formula, symmetry, system, method, result, experimental value
V2WO8, "Pmmn, no. 59", -, r2SCAN+U, shear modulus 53 GPa; Young's modulus E 135 GPa, -
NbZn2, "P63/mmc, no. 194", (11-22) facet, r2SCAN, workfunction 4.2 eV, -
TlAgI2, "I4/mcm, no. 140", -, r2SCAN+rVV10, density ρ 7.10 g cm⁻³; energy relative to competing phases -2 meV/atom; cohesive energy per atom 2.59 eV/atom, -
Ag2Zn2ThSiO4(AsO4)2, "I41/acd, no. 142", (1 1 0) facet, r2SCAN, specific surface energy 0.9 J m⁻², -
MgAl, "Pmma, no. 51", -, r2SCAN, density ρ 2.26 g cm⁻³; energy relative to competing phases 36 meV/atom; cohesive energy per atom 2.63 eV/atom; electronic DOS g(EF) 0.35 per eV per atom, -
Zr5Si4, "P41212, no. 92", -, anisotropic Eliashberg theory in r2SCAN, "Tc (anisotropic Eliashberg, r2SCAN) 0.2 K", -
LiLa2VO6, C2, -, r2SCAN, bulk modulus K 106 GPa, -
3R-boron nitride, -, -, r2SCAN, ion-clamped dielectric constant 3.72; lowest optical phonon frequency ω_opt(Γ) 778 1/cm; maximum zone-center phonon frequency with LO-TO splitting 1617 1/cm; mean polar phonon frequency 1255 1/cm, "BN (cubic): electronic permittivity 4.5 (polycrystal, 298 K, hot-pressed compact of crystallites, infrared reflectivity oscillator analysis)"
Li2TiSe3, "C2/m, no. 12", (1 3 0) facet, r2SCAN+rVV10, specific surface energy 0.5 J m⁻², -
Ti3ON, R-3, compare: mixture, LDA against the same mixture relaxed again, E(compound) − E(competing-phase mixture) in DFT-LDA 14 meV/atom, -
silicon(IV) oxide, "C2/c, no. 15", -, PBE0, mean atomic volume 11 Å³ per atom, SiO2 (P3221): volume 12.54 Å³/atom (diffraction)
CuScS2, "Pnma, no. 62", (1 0 0) facet, r2SCAN, VBM depth below vacuum 5.9 eV, -
Ta2CSe2, "P-3m1, no. 164", spin-orbit: if heavy, "the bands' velocities (r2SCAN, with PBEsol's spin-orbit correction)", "Drude plasma energy at the r2SCAN level, with any correction for the spin-orbit interaction 3.08 eV", -
Bi8SiF6, "P422, no. 89", -, r2SCAN, total magnetic moment per atom 0.0 Bohr magnetons per atom, -
CaCuP3, "P212121, no. 19", -, r2SCAN, shear modulus 40 GPa; Young's modulus E 102 GPa, -
Hf3S4, "Pnnm, no. 58", -, r2SCAN, E_f -1.7 eV/atom, -
CdI2-type SiS2, P-3m1, temperature: 300, r2SCAN+D4, "largest principal value of the r2SCAN BTE lattice thermal conductivity tensor at 300 K 36.34 W/(m K); direction-averaged phonon thermal conductivity of the isotopically pure crystal at 300 K from the Boltzmann transport equation with r2SCAN 25.52 W/(m K); four-phonon scattering fraction for heat-carrying modes at 300 K from the Boltzmann transport equation with r2SCAN 3.4 %; κ-weighted median phonon MFP (r2SCAN, BTE, 300 K) 30.3 nm; lattice thermal conductivity κa at 300 K from r2SCAN BTE calculations 36.34 W/(m K); component of the lattice thermal conductivity tensor along b at 300 K (DFT-r2SCAN, BTE) 36.34 W/(m K)", -
Al3SbTe3, "Amm2, no. 38", temperature: 300, Boltzmann equation in r2SCAN+rVV10, Tr(κL)/3 at 300 K from DFT (r2SCAN) and the Boltzmann transport equation 3.81 W/(m K); lattice thermal conductivity along the least conductive direction at 300 K (dispersion-corrected r2SCAN) 2.01 W/(m K); ratio of the largest to the smallest principal lattice thermal conductivity at 300 K in r2SCAN with van der Waals interactions 3.2; r2SCAN+vdW average phonon linewidth-to-frequency ratio at 300 K 1.0 %; coherence fraction κC/(κP + κC) at 300 K from r2SCAN BTE calculations 1.00 %, -
VO(AsO4), Cc, -, Boltzmann equation in r2SCAN+U, "wave-like tunneling fraction of the lattice thermal conductivity at 300 K from the Boltzmann transport equation with r2SCAN+U 9.71 %; κL,max/κL,min (r2SCAN+U, 300 K) 2.4; r2SCAN+U phonon thermal conductivity at 300 K in the direction of poorest heat conduction 2.61 W/(m K); r2SCAN+U average phonon linewidth-to-frequency ratio at 300 K 2.1 %; average lattice thermal conductivity at 300 K from the Boltzmann transport equation with r2SCAN+U 3.98 W/(m K)", -
Ni3B7O13I, "R3c, no. 161", temperature: 300, r2SCAN+U, four-phonon scattering fraction for heat-carrying modes at 300 K from the Boltzmann transport equation with r2SCAN+U 5.2 %; mean free path at which the normalized cumulative κph reaches 0.5 at 300 K in r²SCAN+U BTE calculations 55.9 nm, -
ScCoAlSi, Cmc21, -, r2SCAN, electron-phonon resistivity at 300 K 25 μΩ cm, -
Bi2MnTiO6, "P21, no. 4", -, r2SCAN+U, E_f -2.1 eV/atom, -
SrPd3O4, "Pm-3n, no. 223", -, r2SCAN, mean atomic volume 12 Å³ per atom, volume 12.36 Å³/atom (diffraction)
Ta3Re, "P4/mmm, no. 123", -, r2SCAN, bulk modulus K 243 GPa, -
Cu3Sn2Si3P6, "I-43m, no. 217", -, r2SCAN+rVV10, total magnetic moment per atom 0.0 Bohr magnetons per atom, -
gamma-lithium metaborate, -, "temperature: 300, grain: 20", HSE06, "HSE06 BTE lattice thermal conductivity κL in the best-conducting direction at 300 K 38.21 W/(m K); orientation-averaged phonon thermal conductivity at 300 K excluding phonon-isotope scattering (BTE with the HSE06 hybrid functional) 37.45 W/(m K); Γ_4ph/Γ_total of heat-carrying modes (300 K, BTE, HSE06) 4.1 %; HSE06 BTE mean free path Λ50 at 50% thermal conductivity accumulation at 300 K 74.2 nm; HSE06 lattice thermal conductivity in the a direction at 300 K from the phonon BTE 35.15 W/(m K); HSE06 phonon thermal conductivity in the b direction at 300 K from Boltzmann transport theory 35.15 W/(m K)", -
PbGaSbO6, "P42nm, no. 102", "temperature: 300, bands: hse06, carriers: electrons, doping: 19", "AMSET (r2SCAN's bands fitted to HSE06's, with spin-orbit coupling)", AMSET electron drift mobility at T = 300 K 310 cm2/V·s; electron mobility μe at 300 K along the second-highest-mobility axis (AMSET) 290 cm2/V·s; POP share of the total electron scattering rate at 300 K (pure crystal) 97 %; polar optical phonon scattering rate of electrons in the pure crystal at 300 K 26.2 per ps; AMSET-calculated mobility at 300 K for an electron concentration of 10¹⁹ cm⁻³ 235 cm2/V·s; AMSET n-type conductivity at 300 K for n = 10¹⁹ cm⁻³ 376 S/cm, -
Cr5Si3, "I4/mcm, no. 140", -, r2SCAN, maximum local magnetic moment 2.34 μ_B; volume magnetization μ0M 0.00 T; unsigned degree of spin polarisation at EF 0.00 %; energy of the lowest non-ferromagnetic order relative to the ferromagnetic state -91 meV per magnetic atom, -
ordered Ba0.25Ca0.75Se, "R-3m, no. 166", "temperature: 300, bands: hse06, carriers: holes, doping: 19", derived from HSE06 and from r2SCAN's bands fitted to HSE06's (with spin-orbit coupling), bandgap calculated with spin–orbit coupling (SOC) 2.54 eV, -
ordered W0.8125Mo0.1875, "Amm2, no. 38", -, r2SCAN, density ρ 17.52 g cm⁻³; energy relative to competing phases 3 meV/atom; cohesive energy per atom 7.53 eV/atom; electronic DOS g(EF) 0.38 per eV per atom, -
CsNbMoTe4, "Pbcm, no. 57", "temperature: 600, bands: hse06, carriers: holes, doping: 19", strained cells' stresses (r2SCAN), longitudinal elastic constant cl (input to AMSET) 54 GPa, -
Li2Ru6Ag5Ge2Si3, "P4/mmm, no. 123", -, r2SCAN, total magnetic moment per atom 0.0 Bohr magnetons per atom, -